First-principles data

formula; symmetry; case; experiment; theory; volume [A^3/atom]
A15 V₃Pt; -; -; volume 13.89 Å³/atom (diffraction); BLYP; 14
Hf2TiC3; P-3m1; -; -; DFT-PBE; 12
tetragonal Hg₂TeS; P-4m2, tetragonal; -; -; DFT-r2SCAN; 31
trigonal CdHgS₂; P3m1, trigonal; -; -; PET-OMAD-S (machine-learned potential); 25
tetragonal ZrIn; P4/nmm, tetragonal; -; -; DFT-PBEsol; 22
NaCl-type caesium bromide; -; -; -; DFT-r2SCAN; 49
zinc-blende copper monochloride; F-43m, cubic; -; volume 19.90 Å³/atom (diffraction); PET-OMAD-S (machine-learned potential); 18
tetragonal dilithium cyanamide (Li₂CN₂); I4/mmm, tetragonal; under biaxial strain of -3% in the (001) plane; unstrained Li2CN2 (I4/mmm): volume 11.78 Å³/atom (diffraction); PET-MAD-S 1.6 (machine-learned potential); 11
rhombohedral NaInS₂; R-3m, rhombohedral; -; volume 20.76 Å³/atom (diffraction); DFT-PBEsol; 21
hexagonal TiGe; P6₃/mmc, hexagonal; -; -; DFT (LDA); 20
wurtzite CdTe; P63mc; -; CdTe (F-43m): volume 34.01 Å³/atom (diffraction); PET-OMat-S (machine-learned potential); 36
zinc-blende BeS; F-43m; +1.6% uniaxial strain along [111]; -; PET-MAD-S 1.6 (machine-learned potential); 15
rhombohedral aluminum trihydride (AlH₃); R-3c, rhombohedral; -; AlH3 (Pnnm): volume 9.52 Å³/atom (293 K, diffraction); PET-OMAD-S (machine-learned potential); 8
tetragonal NbRuRhCu; P4mm, tetragonal; -; -; r²SCAN+D3(BJ); 14
trigonal Hf₂TaC₃; P-3m1, trigonal; -; -; PET-OMAD-S (machine-learned potential); 12
calcite-type scandium orthoborate; -; P = 1.5 GPa; ScBO3 (R-3c) at ambient pressure: volume 9.93 Å³/atom (diffraction); DFT-r2SCAN; 10